Calculated properties

At the DFT (PBE) level, ordered LiBr₀.₂Cl₀.₈ [Cmcm] shows a density ρ of 2.03 g/cm3, an energy relative to competing phases of 25 meV atom⁻¹ and a cohesive energy per atom of 3.30 eV atom⁻¹.
At the DFT (r2SCAN) level, K₂OsAs₂ [Ibam] shows a density ρ of 4.76 g/cm3, an energy relative to competing phases of 131 meV atom⁻¹, a cohesive energy per atom of 3.45 eV atom⁻¹ and a Fermi-level density of states of 0.68 per eV per atom.
At the DFT (r2SCAN) level, Li₃Mg₂Hg₂ [R-3m] shows a calculated energy gap of 0.00 eV.
At the DFT (r2SCAN) level, Sc₂MnAu₃ [C2/m] shows a maximum on-site magnetic moment of 4.19 μB, a magnetisation μ_0M of 0.00 T, a magnitude of the spin polarization at the Fermi level of 0.0 % and a FM stabilisation energy against the most favourable competing order of -9.8 meV per magnetic atom.
At the DFT (r2SCAN) level, Mn₂CoAsN [I4/mcm] shows a density ρ of 6.83 g/cm3, an energy relative to competing phases of 165 meV atom⁻¹, a cohesive energy per atom of 4.04 eV atom⁻¹ and a Fermi-level density of states of 0.34 per eV per atom.
At the DFT (r2SCAN) level, LaRhZn [Pnma] shows a modulus of elasticity in shear of 23 GPa and a Young's modulus (Y) of 64 GPa.
Experimentally, GdN (Fm-3m) has a volume of 15.62 Å³/atom (diffraction). According to DFT (PBE), rock-salt gadolinium mononitride has a mean atomic volume of 15.5 Å³ per atom.
At the hybrid DFT (HSE06) level, LiSiN [P6₃mc] shows a calculated energy gap of 0.97 eV.
At the hybrid DFT (HSE06) level, K4PtS2 [R-3m] shows a mean atomic volume of 30.7 Å³ per atom.
According to r2SCAN+U, LiMnWCl₆ [R3] has a formation energy per atom of -1.49 eV atom⁻¹.
According to r2SCAN+U, Mg₂Mn₃O₈ [R-3m] has a density ρ of 4.30 g/cm3.
According to r2SCAN+U, LiFe₃O₂F₆ [P-42₁m] has a total magnetic moment per atom of 0.00 μB per atom.
At the DD-r2SCANH level, scandium sesquisulfide (Sc₂S₃) [Fddd] shows a DD-r²SCANH direct–fundamental gap difference E_g,dir − E_g of 0.03 eV.
According to DFT (r2SCAN), KGa(CN₂)₂ [C2/m] has a total magnetic moment per atom of 0.00 μB per atom.
In the lab, SrMoO3 (perovskite, Pm-3m) shows a density of 6.12 g/cm³ (from unit-cell volume). At the r2SCAN+U level, strontium molybdate(IV) (SrMoO₃) [P2₁/m] shows a density ρ of 5.99 g/cm3 and an energy relative to competing phases of 5 meV atom⁻¹.
According to DFT (r2SCAN), Ca8NiC [P-3m1] has a maximum on-site magnetic moment of 0.60 μB, a magnetisation μ_0M of 0.00 T, a magnitude of the spin polarization at the Fermi level of 0.0 % and a FM stabilisation energy against the most favourable competing order of -25 meV per magnetic atom.
At the DFT (r2SCAN) level, RhAuSnBi₃ [Cm] shows a compression modulus of 59 GPa.
At the DFT (PBE) level, EuRu₂Si₂ [I4/mmm] shows a compression modulus of 111 GPa.
According to hybrid DFT (HSE06), BeP₂O₅F₂ [I2₁3] has a calculated direct gap E_g^dir of 8.50 eV.
At the DFT (r2SCAN) level, NaPd [P6₃/mmc] shows a compression modulus of 53 GPa.
According to r2SCAN+rVV10, Na2MnTe2 [Ibam] has a density ρ of 4.12 g/cm3, an energy relative to competing phases of -32 meV atom⁻¹ and a cohesive energy per atom of 3.08 eV atom⁻¹.
According to DFT (r2SCAN), KVCl3 [P63/mmc] has a mean atomic volume of 24.8 Å³ per atom.
At the DD-r2SCANH with spin-orbit coupling level, LuMgScSe₄ [Imma] shows a calculated energy gap of 2.45 eV.
According to DFT (r2SCAN), MnTi₄N₅ [R-3m] has a maximum on-site magnetic moment of 3.88 μB, a magnetisation μ_0M of 0.00 T, a magnitude of the spin polarization at the Fermi level of 0.0 % and a FM stabilisation energy against the most favourable competing order of -34 meV per magnetic atom.